Ba2Ga [I4/mmm]
functional: PBEsol
elastic modulus C13: 8.43 GPa
elastic modulus C33: 18.85 GPa
elastic modulus C44: 10.14 GPa
Drude plasma energy ħω_p averaged over directions: 3.558 eV
intraband plasma frequency ω_p (E ∥ ab): 4.055 eV
bulk resistivity × MFP, directional mean: 22.05 10⁻¹⁶ Ω m²

K2PbGeBr6 [No. 146], under an applied pressure of 6 GPa
functional: HSE06
mean atomic volume: 28.4 Å3/atom

Mg2Hg3STe4 [No. 160]
functional: SCAN
calculated E_gap: 0.00 eV

YCuNiP2 [No. 119]
functional: HSE12s+SOC
DOS near E_F (about ±0.2 eV): 0.204 states/eV per atom

ScAlN2 [P3m1], at 10 GPa
functional: PBEsol
remark: without LO-TO splitting
highest-frequency Γ mode without LO–TO splitting: 718 cm^-1

NaZr2PTe2 [R-3m]
functional: TPSS
remark: doubtful: it includes the strain energy of another functional's geometry
formation enthalpy: -1.21 eV/atom

Hf2V3NbN6 [No. 187]
functional: r2SCAN
DOS near E_F (about ±0.4 eV): 0.402 states/eV per atom

Ba6SiGeO2 [Imm2], at 2 GPa
functional: HISS
mean atomic volume: 29.4 Å3/atom

KHBr2 [No. 140]
functional: PET-MAD-S 1.6 (machine-learned potential)
G_VRH: 7.99 GPa
VRH Young's modulus: 20.06 GPa
elastic modulus C11: 28.94 GPa
elastic modulus C12: 13.10 GPa
elastic modulus C13: 7.17 GPa
elastic modulus C33: 16.96 GPa

RbCsO6 [Cmmm]
functional: HSE06
remark: without LO-TO splitting
highest-frequency Γ mode without LO–TO splitting: 1411 cm^-1

Cd2HfO4 [No. 12], +1.5% equibiaxial strain in (001)
functional: PET-MAD-S 1.6 (machine-learned potential)
frequency of the lowest Γ-point optical mode (negative values denote imaginary frequencies): 58.00 cm^-1

Cu2CdGeS2Te2 [No. 42]
functional: HSE06
mean atomic volume: 24.3 Å3/atom

InAlWO6 [No. 163], +2% equibiaxial strain in (0001)
functional: SCAN+rVV10
mean atomic volume: 11.1 Å3/atom

MgZn2O3 [I-4m2], at 6 GPa
functional: WC
calculated direct gap E_g,dir: 1.472 eV
experimental value: MgZn2O3 (alloy, P63mc): band gap = 3.99 eV (film, optical transmission)

CdMn2TiO6 [No. 146], with the lattice vectors of CdMn2SnO6
functional: r2SCAN
total magnetic moment per atom: 0.80 μB/atom

CaSO4 (calcium sulphate) [No. 31]
functional: r2SCAN
calculated density: 2.948 g/cm³
mean distance to the closest neighbouring atom: 1.612 Å
a: 6.902 Å
lattice parameter b: 4.739 Å
lattice parameter c: 4.689 Å
⟨d_NN⟩ (Ca site, 6-fold coordination): 2.455 Å
experimental value: CaSO4 (Cmcm): density = 2.96 g/cm³ (anhydrous)